{"formula": "M-type HoTaO4", "xc": "G₀W₀@r²SCAN", "remark": "4f levels left out", "minimum direct G0W0 band gap (r2SCAN starting point) [eV]": 6.53, "energy of the minimum direct gap above Eg in r²SCAN-based G₀W₀ [eV]": 0.16}
{"formula": "Al1 Cd1 Ge1 In1 P4", "sg": "I-4, No. 82", "case": "start: r²SCAN", "xc": "G₀W₀@r²SCAN", "minimum direct G0W0 band gap (r2SCAN starting point) [eV]": 1.86, "energy of the minimum direct gap above Eg in r²SCAN-based G₀W₀ [eV]": 0.00}
{"formula": "As2 B3 P1", "sg": "Cmc21, No. 36", "case": "start: r²SCAN", "xc": "G₀W₀@r²SCAN", "minimum direct G0W0 band gap (r2SCAN starting point) [eV]": 1.95, "energy of the minimum direct gap above Eg in r²SCAN-based G₀W₀ [eV]": 0.03}
{"formula": "cubic SnWO4", "case": "start: r²SCAN", "experiment": "band gap 2.7 eV (β, approximate)", "xc": "G₀W₀@r²SCAN", "minimum direct G0W0 band gap (r2SCAN starting point) [eV]": 5.76, "energy of the minimum direct gap above Eg in r²SCAN-based G₀W₀ [eV]": 0.00}
{"formula": "Li2 Na1 Sb1", "sg": "Fm-3m, No. 225", "case": "start: r²SCAN", "xc": "G₀W₀@r²SCAN", "minimum direct G0W0 band gap (r2SCAN starting point) [eV]": 2.94, "energy of the minimum direct gap above Eg in r²SCAN-based G₀W₀ [eV]": 1.14}
{"formula": "O1 Si1 Sr3", "sg": "P63cm, No. 185", "case": "start: r²SCAN", "experiment": "O1 Si1 Sr3 (Pnma): band gap 0.84 eV (powder, diffuse reflectance)", "xc": "G₀W₀@r²SCAN", "minimum direct G0W0 band gap (r2SCAN starting point) [eV]": 1.80, "energy of the minimum direct gap above Eg in r²SCAN-based G₀W₀ [eV]": 0.13}
{"formula": "HfGeO4", "sg": "I41/amd", "xc": "G₀W₀@r²SCAN", "minimum direct G0W0 band gap (r2SCAN starting point) [eV]": 6.95, "energy of the minimum direct gap above Eg in r²SCAN-based G₀W₀ [eV]": 0.00}
{"formula": "Na10TaGaP6", "sg": "Cm", "xc": "G₀W₀@r²SCAN", "minimum direct G0W0 band gap (r2SCAN starting point) [eV]": 2.37, "energy of the minimum direct gap above Eg in r²SCAN-based G₀W₀ [eV]": 0.10}
{"formula": "WSi2N4", "sg": "R3m", "case": "start: r²SCAN", "xc": "G₀W₀@r²SCAN", "minimum direct G0W0 band gap (r2SCAN starting point) [eV]": 3.43, "energy of the minimum direct gap above Eg in r²SCAN-based G₀W₀ [eV]": 0.40}
{"formula": "Mg1 O2", "sg": "Pa-3, No. 205", "case": "start: r²SCAN", "experiment": "Mg1 O2 (Pa-3): optical gap 4.41 eV (nanostructure, UV-Vis absorption)", "xc": "G₀W₀@r²SCAN", "minimum direct G0W0 band gap (r2SCAN starting point) [eV]": 8.28, "energy of the minimum direct gap above Eg in r²SCAN-based G₀W₀ [eV]": 0.13}
{"formula": "H1 In2 N1 Rb6 S5", "sg": "P1, No. 1", "case": "start: r²SCAN", "xc": "G₀W₀@r²SCAN", "minimum direct G0W0 band gap (r2SCAN starting point) [eV]": 3.75, "energy of the minimum direct gap above Eg in r²SCAN-based G₀W₀ [eV]": 0.04}
{"formula": "GeSi7", "sg": "P-43m", "case": "start: r²SCAN", "xc": "G₀W₀@r²SCAN", "minimum direct G0W0 band gap (r2SCAN starting point) [eV]": 1.12, "energy of the minimum direct gap above Eg in r²SCAN-based G₀W₀ [eV]": 0.00}
{"formula": "Bi1 K1 O3", "sg": "R-3, No. 148", "case": "start: r²SCAN", "xc": "G₀W₀@r²SCAN", "minimum direct G0W0 band gap (r2SCAN starting point) [eV]": 3.31, "energy of the minimum direct gap above Eg in r²SCAN-based G₀W₀ [eV]": 0.16}
{"formula": "O3 Rb1 Sb1", "sg": "R-3, No. 148", "case": "start: r²SCAN", "xc": "G₀W₀@r²SCAN", "minimum direct G0W0 band gap (r2SCAN starting point) [eV]": 5.71, "energy of the minimum direct gap above Eg in r²SCAN-based G₀W₀ [eV]": 0.25}
{"formula": "Ge12Si5", "sg": "Fd-3m", "case": "start: r²SCAN", "xc": "G₀W₀@r²SCAN", "minimum direct G0W0 band gap (r2SCAN starting point) [eV]": 1.55, "energy of the minimum direct gap above Eg in r²SCAN-based G₀W₀ [eV]": 0.00}
{"formula": "F4 Mo1 O1", "sg": "I4, No. 79", "xc": "G₀W₀@r²SCAN", "minimum direct G0W0 band gap (r2SCAN starting point) [eV]": 7.15, "energy of the minimum direct gap above Eg in r²SCAN-based G₀W₀ [eV]": 0.12}